Calculated properties

formula	symmetry	method	result	measured
Cm3P2S	Immm	r²SCAN	EFG Vzz (P) 0.41 ×10²¹ V/m²; asymmetry parameter of the electric field gradient at P 0.85; EFG Vzz (S) -0.54 ×10²¹ V/m²; asymmetry parameter of the electric field gradient at S 0.99; S quadrupolar coupling constant CQ (absolute value) 0.903 MHz; highest S NQR frequency 0.520 MHz	-
MnFe14Ir	Cmmm	r²SCAN	EFG Vzz (Mn) 1.00 ×10²¹ V/m²; asymmetry parameter of the electric field gradient at Mn 0.92; Mn quadrupolar coupling constant CQ (absolute value) 8.01 MHz; highest Mn NQR frequency 2.15 MHz	-
BiIRa₂	R3̄m	r2SCAN+rVV10	EFG Vzz (Ra) 10.3 ×10²¹ V/m²; asymmetry parameter of the electric field gradient at Ra 0.00; EFG Vzz (Bi) 10.4 ×10²¹ V/m²; asymmetry parameter of the electric field gradient at Bi 0.00; Bi quadrupolar coupling constant CQ (absolute value) 106 MHz; highest Bi NQR frequency 17.7 MHz	-
Ag₃CuY₂	P4mm	r²SCAN	EFG Vzz (Cu) -0.94 ×10²¹ V/m²; asymmetry parameter of the electric field gradient at Cu 0.00; Cu quadrupolar coupling constant CQ (absolute value) 4.98 MHz; highest Cu NQR frequency 2.49 MHz	-
I₄O₂₀Tl₂U₃	P1̄	r²SCAN	EFG Vzz (Tl) -3.53 ×10²¹ V/m²; asymmetry parameter of the electric field gradient at Tl 0.58	-
Cl₆H₈P₂Pu	Fm3̄m	r2SCAN+rVV10	EFG Vzz (P) 0.00 ×10²¹ V/m²; EFG Vzz (H) 1.66 ×10²¹ V/m²; asymmetry parameter of the electric field gradient at H 0.00; H quadrupolar coupling constant CQ (absolute value) 0.115 MHz; highest H NQR frequency 0.086 MHz; EFG Vzz (Cl) 4.74 ×10²¹ V/m²	-
AgBr₄La	C2/m	r2SCAN+rVV10	EFG Vzz (Ag) 3.57 ×10²¹ V/m²; asymmetry parameter of the electric field gradient at Ag 0.71; EFG Vzz (La) -7.23 ×10²¹ V/m²; asymmetry parameter of the electric field gradient at La 0.75; La quadrupolar coupling constant CQ (absolute value) 36.0 MHz; highest La NQR frequency 7.25 MHz	-
Ag₃Cu₂F₇	I4/mmm	r2SCAN+U	EFG Vzz (Cu) 29.0 ×10²¹ V/m²; asymmetry parameter of the electric field gradient at Cu 0.00; Cu quadrupolar coupling constant CQ (absolute value) 154 MHz; highest Cu NQR frequency 77.2 MHz	-
Ag₂La₆Ru	P2₁/c	r²SCAN	EFG Vzz (Ru) 13.3 ×10²¹ V/m²; asymmetry parameter of the electric field gradient at Ru 0.94; Ru quadrupolar coupling constant CQ (absolute value) 148 MHz; highest Ru NQR frequency 39.4 MHz; EFG Vzz (Ag) -4.02 ×10²¹ V/m²; asymmetry parameter of the electric field gradient at Ag 0.36	-
MgO₉Pb₃Ta₂	P3̄m1	r²SCAN	EFG Vzz (Mg) -0.113 ×10²¹ V/m²; asymmetry parameter of the electric field gradient at Mg 0.00; Mg quadrupolar coupling constant CQ (absolute value) 0.546 MHz; highest Mg NQR frequency 0.164 MHz; EFG Vzz (Ta) 1.81 ×10²¹ V/m²; asymmetry parameter of the electric field gradient at Ta 0.00	-
BaMn₂O₉P₂	C2	r2SCAN+U	EFG Vzz (Ba) -11.0 ×10²¹ V/m²; asymmetry parameter of the electric field gradient at Ba 0.24; Ba quadrupolar coupling constant CQ (absolute value) 62.7 MHz; highest Ba NQR frequency 31.6 MHz; EFG Vzz (Mn) 3.06 ×10²¹ V/m²; asymmetry parameter of the electric field gradient at Mn 0.21	-
AsCdCsS₃	P2₁/c	r2SCAN+rVV10	EFG Vzz (Cs) 3.32 ×10²¹ V/m²; asymmetry parameter of the electric field gradient at Cs 0.81; Cs quadrupolar coupling constant CQ (absolute value) 0.275 MHz; highest Cs NQR frequency 0.055 MHz; EFG Vzz (Cd) -6.06 ×10²¹ V/m²; asymmetry parameter of the electric field gradient at Cd 0.86	-
CuEu₂O₄	I4/mmm	r2SCAN+U	EFG Vzz (Cu) -5.22 ×10²¹ V/m²; asymmetry parameter of the electric field gradient at Cu 0.00; Cu quadrupolar coupling constant CQ (absolute value) 27.8 MHz; highest Cu NQR frequency 13.9 MHz	-
anatase O₂Ti	I4₁/amd	r²SCAN	EFG Vzz (Ti) 1.14 ×10²¹ V/m²; asymmetry parameter of the electric field gradient at Ti 0.00; Ti quadrupolar coupling constant CQ (absolute value) 6.80 MHz; highest Ti NQR frequency 1.46 MHz; EFG Vzz (O) 1.91 ×10²¹ V/m²; asymmetry parameter of the electric field gradient at O 0.54	quadrupole coupling 4.79 MHz (for Ti, for ⁴⁹Ti, at room temperature, by nuclear magnetic resonance, on a powder); O2Ti (P42/mnm): field gradient asymmetry 0.19 (for Ti, at room temperature, by nuclear magnetic resonance, on a powder)
La₃Rh₄Si₄	I4̄3m	r²SCAN	EFG Vzz (Si) -4.41 ×10²¹ V/m²; asymmetry parameter of the electric field gradient at Si 0.00	-
ClNTl	Immm	r2SCAN+rVV10	EFG Vzz (Cl) 0.62 ×10²¹ V/m²; asymmetry parameter of the electric field gradient at Cl 0.49; Cl quadrupolar coupling constant CQ (absolute value) 1.23 MHz; highest Cl NQR frequency 0.639 MHz	-
HfZrGa2	I41md	r²SCAN	EFG Vzz (Hf) -5.90 ×10²¹ V/m²; asymmetry parameter of the electric field gradient at Hf 0.11; Hf quadrupolar coupling constant CQ (absolute value) 481 MHz; highest Hf NQR frequency 103 MHz; EFG Vzz (Zr) -1.87 ×10²¹ V/m²; asymmetry parameter of the electric field gradient at Zr 0.34	-
AgMg₄Pd₅	P4/mmm	r²SCAN	EFG Vzz (Ag) 0.89 ×10²¹ V/m²; asymmetry parameter of the electric field gradient at Ag 0.00	-
C₃Nb₄P₃Ti₂	C2/c	r²SCAN	EFG Vzz (Ti) -0.62 ×10²¹ V/m²; asymmetry parameter of the electric field gradient at Ti 0.13; Ti quadrupolar coupling constant CQ (absolute value) 3.69 MHz; highest Ti NQR frequency 0.788 MHz	-
C₆H₂₁BN₃P	Cc	r2SCAN+rVV10	EFG Vzz (B) 0.87 ×10²¹ V/m²; asymmetry parameter of the electric field gradient at B 0.08; B quadrupolar coupling constant CQ (absolute value) 0.850 MHz; highest B NQR frequency 0.425 MHz; EFG Vzz (P) -9.22 ×10²¹ V/m²; asymmetry parameter of the electric field gradient at P 0.11	-
FLiO₄SZn	Pnma	r²SCAN	EFG Vzz (F) 6.62 ×10²¹ V/m²; asymmetry parameter of the electric field gradient at F 0.26	-
Ag₁₅Sr₂Zn₂	R3̄m	r²SCAN	EFG Vzz (Sr) 1.91 ×10²¹ V/m²; asymmetry parameter of the electric field gradient at Sr 0.00; Sr quadrupolar coupling constant CQ (absolute value) 14.1 MHz; highest Sr NQR frequency 2.35 MHz; EFG Vzz (Zn) -0.16 ×10²¹ V/m²; asymmetry parameter of the electric field gradient at Zn 0.00	-
Ga₅GeSr₂	Cmcm	r²SCAN	EFG Vzz (Ge) -8.70 ×10²¹ V/m²; asymmetry parameter of the electric field gradient at Ge 0.10; Ge quadrupolar coupling constant CQ (absolute value) 41.3 MHz; highest Ge NQR frequency 6.87 MHz	-
Ni₅PdS₈	F4̄3m	r²SCAN	EFG Vzz (Pd) 0.00 ×10²¹ V/m²	-
Ag₂Cl₉Cs₃Pd	P3̄m1	r2SCAN+rVV10	EFG Vzz (Ag) 0.72 ×10²¹ V/m²; asymmetry parameter of the electric field gradient at Ag 0.00	-
ordered Sr₀.₅Ca₀.₅S₃	C2	r²SCAN	EFG Vzz (Sr) -2.91 ×10²¹ V/m²; asymmetry parameter of the electric field gradient at Sr 0.55; Sr quadrupolar coupling constant CQ (absolute value) 21.5 MHz; highest Sr NQR frequency 3.49 MHz; EFG Vzz (Ca) -2.37 ×10²¹ V/m²; asymmetry parameter of the electric field gradient at Ca 0.36	-
BiNa₃S₆Sm₂	C2/m	r²SCAN	EFG Vzz (Bi) -3.50 ×10²¹ V/m²; asymmetry parameter of the electric field gradient at Bi 0.10; Bi quadrupolar coupling constant CQ (absolute value) 35.8 MHz; highest Bi NQR frequency 5.96 MHz	-
Bi₂Hf₃Pd₄Sb₂	I4̄2m	r²SCAN	EFG Vzz (Bi) 9.43 ×10²¹ V/m²; asymmetry parameter of the electric field gradient at Bi 0.01; Bi quadrupolar coupling constant CQ (absolute value) 96.2 MHz; highest Bi NQR frequency 16.0 MHz; EFG Vzz (Sb) -7.55 ×10²¹ V/m²; asymmetry parameter of the electric field gradient at Sb 0.09	-
GaPt₃Sr₄	Pmm2	r²SCAN	EFG Vzz (Ga) 7.92 ×10²¹ V/m²; asymmetry parameter of the electric field gradient at Ga 0.37; Ga quadrupolar coupling constant CQ (absolute value) 32.8 MHz; highest Ga NQR frequency 16.7 MHz	-
Ga₃IrNi₂	P4/mmm	r²SCAN	EFG Vzz (Ni) -1.44 ×10²¹ V/m²; asymmetry parameter of the electric field gradient at Ni 0.00; Ni quadrupolar coupling constant CQ (absolute value) 5.62 MHz; highest Ni NQR frequency 2.81 MHz	-
AlIn₂	I4/mcm	r²SCAN	EFG Vzz (In) -3.59 ×10²¹ V/m²; asymmetry parameter of the electric field gradient at In 0.17; In quadrupolar coupling constant CQ (absolute value) 66.9 MHz; highest In NQR frequency 11.1 MHz; EFG Vzz (Al) -0.72 ×10²¹ V/m²; asymmetry parameter of the electric field gradient at Al 0.00	-
Au₂Cu₈Ge	C2/m	r²SCAN	EFG Vzz (Ge) 5.09 ×10²¹ V/m²; asymmetry parameter of the electric field gradient at Ge 0.40; Ge quadrupolar coupling constant CQ (absolute value) 24.1 MHz; highest Ge NQR frequency 3.97 MHz	-